Computed values

Q: What does DFT-PBE give for Fe in Fd3̄m?
A: The mean atomic volume is 12.1 Å³/atom.
Measurements on Fe (Im-3m) find a volume of 11.70 Å³/atom (8 K, diffraction).

Q: What does DFT-PBEsol give for Na₂NbPO₆ in R32?
A: The crystallographic density Dx is 3.133 g/cc, the nearest-neighbor distance averaged over all atoms is 1.773 Å, the a is 5.607 Å, the lattice parameter c is 15.53 Å and the average distance from the P site to its 3 nearest neighbors is 1.500 Å.

Task: estimate the DFT-PBEsol result for GaAl2N3 in P3m1 (remark: without LO-TO splitting).
Answer: maximum zone-center phonon frequency (no LO-TO splitting) 773 cm⁻¹

Q: What does CHGNet 0.3.0 (machine-learned potential) give for rocksalt CdTe?
A: The mean atomic volume is 28.9 Å³/atom.
As measured, CdTe (F-43m) has a volume of 34.01 Å³/atom (diffraction).

Task: estimate the hybrid DFT (HSE06) result for Sc₂Al₃B₃N₈ in Pm.
Answer: calculated minimum direct energy gap 3.556 eV

Q: What does DFT-PBEsol give for Ga₃P₂As in P4̄m2 (+2.25% [100] uniaxial strain)?
A: The calculated bandgap energy is 1.03 eV.

Q: What does DFT (r2SCAN) give for Rb₂SeBr₆ in Fm3̄m (at the lattice parameters of K₂SeBr₆)?
A: The calculated bandgap energy is 1.88 eV.

Task: estimate the DFT-PBE result for TaNb₂N₃ in Amm2 (-1% [100] uniaxial strain).
Answer: longest N–X distance (X = first-shell neighbor) 2.220 Å and avg. transverse strain εT 0.212 %

Q: What does PBE+D3(BJ) give for CdI2-type MgBr₂ (+0.5% equibiaxial strain in (0001))?
A: The E_strained − E_unstrained is 0.238 meV atom⁻¹ and the mean biaxial stress (tension positive) is 0.359 GPa.

Q: What does HSE06@PBE give for Ba2LaNbO6 in C2/m (+3% uniaxial strain along [001], other dimensions held)?
A: The calculated minimum direct energy gap is 4.957 eV.

Task: estimate the DFT (r2SCAN) result for ordered NbWAs₁.₅P₂.₅ in Cm (under uniaxial strain of +2% in the [010] direction, other dimensions fixed).
Answer: E_strained − E_unstrained 4.922 meV atom⁻¹ and uniaxial stress (tension positive) 4.692 GPa

Task: estimate the rev-vdW-DF2 result for Mg3GeO4 in Cm (at 9 GPa).
Answer: calculated minimum direct energy gap 2.767 eV

Task: estimate the DFT (r2SCAN) result for FeB-type TiSi (-1.5% [010] uniaxial strain).
Answer: mean atomic volume 14.6 Å³/atom

Task: estimate the DFT (LDA) result for Li₃As in Pm3̄m.
Answer: N(E) within ~0.2 eV of EF 0.461 states/eV per atom

Task: estimate the MACE-MPA-0 (machine-learned potential) result for ordered Ni₂Ge₀.₇₅Si₀.₂₅ in Imm2 (at a pressure of 12 GPa).
Answer: mean atomic volume 11.0 Å³/atom

Q: What does DFT (r2SCAN) give for GeSi₂O₆ in C2?
A: The effective mass of electrons is 0.52 m_e.